{"compound": "monoclinic Co3NiSi4", "space_group": "#4", "method": "r2SCAN", "calculated energy band gap [eV]": 0.00}
{"compound": "Cd3ZnS3Se", "space_group": "P3m1", "method": "PBEsol", "electron effective mass [m_0]": 0.10}
{"compound": "PbSiBi2", "space_group": "R3m", "method": "vdW-DF-C09", "calculated energy band gap [eV]": 0.00}
{"compound": "tetragonal TiTaCoAl5", "space_group": "#123", "method": "SevenNet-l3i5 (machine-learned potential)", "formation enthalpy [eV atom⁻¹]": -0.30}
{"compound": "orthorhombic Li2SiO3", "space_group": "#36", "system": "under biaxial strain of -0.8% in the (100) plane", "method": "PBE", "calculated energy band gap [eV]": 5.58}
{"compound": "ScAlN2", "space_group": "C2/m", "system": "-0.8% biaxial strain in the (010) plane", "method": "PBEsol", "total energy per atom referenced to zero strain [meV/atom]": 2.062, "average in-plane stress (tensile positive) [GPa]": -4.295}
{"compound": "hexagonal HfSiC2", "space_group": "#186", "system": "in the TiSiC2 lattice", "method": "PBE0", "calculated energy band gap [eV]": 2.31}
{"compound": "monoclinic TiVO4", "space_group": "#7", "system": "under biaxial strain of +1.5% in the (010) plane", "method": "PBEsol", "calculated energy band gap [eV]": 0.00}
{"compound": "Ti3MoCN", "space_group": "Imm2", "system": "+3% uniaxial strain along [010], other dimensions held", "method": "PBE", "calculated energy band gap [eV]": 0.00}
{"compound": "ordered In0.5Ga0.5S", "system": "two-dimensional structure", "method": "r2SCAN", "calculated energy band gap [eV]": 2.36}
{"compound": "rhombohedral Tl3AsS3", "space_group": "#160", "system": "under biaxial strain of -2% in the (11-20) plane", "method": "rSCAN", "calculated lowest direct band-gap energy E_dir [eV]": 1.051}
{"compound": "tetragonal Ba2MnCoO6", "space_group": "#123", "method": "PBE", "density of states within about 0.2 eV of the Fermi energy [states/eV per atom]": 0.568, "electron spin polarization in an energy window around E_F [%]": 24.09, "largest local spin magnetic moment μ_spin [μB]": 2.465}
{"compound": "tetragonal AgPdSn", "space_group": "#139", "system": "in the AgAuSn lattice", "method": "PBEsol", "mean nearest-neighbour distance [angstrom]": 2.743, "average Pd-site bond length (9 nearest neighbors) [angstrom]": 2.864}
{"compound": "monoclinic MnPO3", "space_group": "#12", "method": "rev-vdW-DF2", "calculated energy band gap [eV]": 1.04}
{"compound": "BaMg2P2", "space_group": "P-3m1", "system": "+1.5% biaxial strain in the (0001) plane", "method": "WC", "volume [Å^3/atom]": 25.2}
{"compound": "V4MoN5", "space_group": "R-3m", "method": "PBE", "remark": "doubtful", "density of states within about 0.2 eV of the Fermi energy [states/eV per atom]": 0.847}
{"compound": "rhombohedral GeS", "space_group": "#160", "system": "under biaxial strain of -1% in the (0001) plane", "method": "LDA", "remark": "without LO-TO splitting", "highest phonon wavenumber at q = 0 (without LO–TO splitting) [cm^-1]": 148}
{"compound": "monoclinic ordered Sn0.5Ge0.5S0.5Se0.5", "space_group": "#6", "system": "strained +1.5% in shear between [010] and [100]", "method": "GW (G0W0 from PBEsol)", "calculated energy band gap [eV]": 0.83}
{"compound": "hexagonal ScPSe2Te2", "space_group": "#187", "method": "PBE+D3(BJ)", "density of states within about 0.2 eV of the Fermi energy [states/eV per atom]": 0.654}
{"compound": "trigonal TaNb2C3", "space_group": "#164", "system": "under biaxial strain of -1.6% in the (0001) plane", "method": "MACE-MPA-0 (machine-learned potential)", "total energy per atom referenced to zero strain [meV/atom]": 11.05, "average in-plane stress (tensile positive) [GPa]": -9.906}
{"compound": "cubic TiGe", "space_group": "#216", "system": "in the PbGe lattice", "method": "PET-OMAD-S (machine-learned potential)", "remark": "without LO-TO splitting", "highest phonon wavenumber at q = 0 (without LO–TO splitting) [cm^-1]": 147}
{"compound": "cubic WO3", "space_group": "#221", "system": "under uniaxial strain of +1.2% in the [111] direction", "method": "PBE", "remark": "without LO-TO splitting", "highest phonon wavenumber at q = 0 (without LO–TO splitting) [cm^-1]": 560}
{"compound": "CuAu-ordered In0.5Ga0.5P", "space_group": "#115", "system": "+2% biaxial strain parallel to (001), zero out-of-plane strain", "method": "GLLB-SC", "calculated energy band gap [eV]": 1.27, "measured": "unstrained In0.5Ga0.5P (phase not stated): band gap 1.86 eV (lattice-matched to GaAs; varies with ordering)"}
{"compound": "TeI", "system": "two-dimensional structure, ε_biax = -1.5% in plane", "method": "PBE+D3", "electron effective mass [m_0]": 0.17}
{"compound": "tetragonal NiCu2Zn", "space_group": "#123", "method": "PBE", "volume [Å^3/atom]": 12.0, "measured": "volume 12.01 Å³/atom (diffraction)"}
{"compound": "orthorhombic La2AlTaO7", "space_group": "#65", "method": "MACE-MPA-0 (machine-learned potential)", "lowest optical-branch frequency at the BZ center (negative for an imaginary mode) [cm^-1]": -331.3}
{"compound": "orthorhombic Co2PdNi", "space_group": "#47", "method": "EAM (force field)", "polycrystalline shear modulus in the Voigt-Reuss-Hill approximation [GPa]": 53.68, "E_Hill [GPa]": 145.4, "ν_H": 0.354, "longitudinal wave speed c_L in a polycrystal [km/s]": 4.968, "S-wave velocity of the polycrystalline material [km/s]": 2.360, "Debye temperature Θ_D from the average sound velocity [K]": 343.4}
{"compound": "WSSe", "system": "sheet", "method": "PBE", "remark": "doubtful", "VBM depth below vacuum [eV]": 5.06}
{"compound": "orthorhombic ordered CdSe0.5S0.25Te0.25", "space_group": "#25", "system": "under uniaxial strain of -1.5% in the [100] direction", "method": "Stillinger-Weber (force field)", "volume [Å^3/atom]": 28.2}
{"compound": "Bi3SbSe6", "space_group": "R-3m", "method": "MACE-MPA-0+D3(BJ) (machine-learned potential)", "polycrystalline shear modulus in the Voigt-Reuss-Hill approximation [GPa]": 15.98, "E_Hill [GPa]": 41.85, "c11 [GPa]": 71.61, "c12 [GPa]": 28.34, "c13 [GPa]": 26.33, "c33 [GPa]": 39.94}
{"compound": "AgCuIn4", "space_group": "I422", "method": "PET-MAD-S 1.6 (machine-learned potential)", "volume [Å^3/atom]": 21.0}
{"compound": "monoclinic ordered Ga0.5Al0.5As0.5P0.5", "space_group": "#6", "system": "under uniaxial strain of -1.5% in the [010] direction", "method": "GLLB-SC", "calculated energy band gap [eV]": 1.95}